PBE+D3(BJ) run on ScSb3Se2Te4 (Pm) (remark: doubtful) finished: electron band mass = 0.27 m0
r2SCAN run on KLaV2O7 (P4/mmm) finished: largest single-site spin moment (m_max) = 0.000 μB
SCAN run on VCo2NiSi2 (vanadium cobalt nickel silicide) (P2_1/m) finished: atomic volume = 11.1 Å³ per atom
PBEsol run on Co3Ag (P-6m2) finished: atomic volume = 12.0 Å³ per atom
PBE run on ScPb2BiO6 (Fm-3m) finished: calculated band-gap energy = 1.81 eV
PBEsol run on arsenic(III) telluride, 2D sheet, -1.5% uniaxial strain along a shortest lattice vector finished: EA = 3.98 eV
PBE run on griceite (lithium fluoride), -0.5% uniaxial strain along [001] finished: strain energy = 0.113 meV per atom, tension-positive uniaxial stress = -0.451 GPa
rVV10 run on FeOCl-type zirconium nitride bromide finished: atomic volume = 21.8 Å³ per atom; vs experiment: volume 21.37 Å³/atom (diffraction)
PBE run on elemental tantalum (Im-3m) finished: C44 = 76.99 GPa, Poisson's ratio from the Hill-averaged bulk and shear moduli = 0.350, polycrystalline longitudinal sound velocity = 4.157 km/s, vt (polycrystal) = 1.999 km/s, Debye temperature from elastic constants = 254.0 K; vs experiment: C44 82.5 GPa (single crystal, 293 K, adiabatic), Poisson's ratio 0.35 (annealed), longitudinal speed of sound 4162 m/s (isotropic, derived from tabulated elastic moduli), transverse speed of sound 2.031 km/s (298 K, quasi-isotropic), Debye temperature 228 K (resistivity)
GFN1-xTB (tight binding) run on ordered AlP0.75As0.25 (Cm) finished: B0 = 70 GPa
PBE+U run on Ca2VSi2O8 (P4bm) finished: enthalpy of formation = -3.14 eV/atom
rSCAN run on AuAlSe2 (gold aluminum selenide), 2D sheet (remark: doubtful) finished: EA = 4.70 eV
PBE run on Li3In (Fm-3m), -3% uniaxial strain along [110] finished: atomic volume = 18.2 Å³ per atom
MACE-MPA-0+D3(BJ) (machine-learned potential) run on SrSc2HfO6 (strontium scandium hafnium oxide) (Imm2), -1.5% biaxial strain in the (001) plane finished: strain energy = 3.893 meV per atom, direction-averaged in-plane stress σip (positive for tension) = -3.340 GPa
r2SCAN run on Cs6S2ICl (P-6m2) finished: electron band mass = 0.40 m0
HSE06@PBE run on zirconium disulphide (P-3m1) finished: calculated band-gap energy = 1.59 eV; vs experiment: band gap 1.68 eV (n-type)